DFT results

revPBE predicts that AlB2-type TaB2 in P6/mmm has a volume of 9.3 Å³ per atom. As measured, it has a volume of 8.90 Å³/atom (diffraction).

vdW-DF2 predicts that delta-CsPbI3 in Pnma has a volume of 49.6 Å³ per atom. Measurements on it find a volume of 44.39 Å³/atom (293 K, diffraction).

optB88-vdW gives the dysprosium nickel antimonide DyNiSb in No. 216 a volume of 21.2 Å³ per atom. In experiments on DyNiSb (F-43m), the volume is 20.92 Å³/atom (diffraction).

r²SCAN predicts that Fe2BP3O12 in P63/m has a volume of 11.5 Å³ per atom. In the lab, Fe2BP3O12 (P63/m) shows a volume of 11.52 Å³/atom (293 K, diffraction).

optB86b-vdW gives CuH in P63mc a volume of 8.0 Å³ per atom. When CuH (P63mc) is measured, the volume is 8.36 Å³/atom (diffraction).

PBE+U gives eskolaite (Cr2O3) a volume of 10.0 Å³ per atom. As measured, it has a volume of 9.64 Å³/atom (298 K, diffraction).

r²SCAN gives half-Heusler BiLaPd a volume of 27.7 Å³ per atom.

r2SCAN+D4 predicts that the potassium molybdenum oxide K2Mo3O10 in No. 15 has a volume of 15.9 Å³ per atom. When it is measured, the volume is 16.02 Å³/atom (diffraction).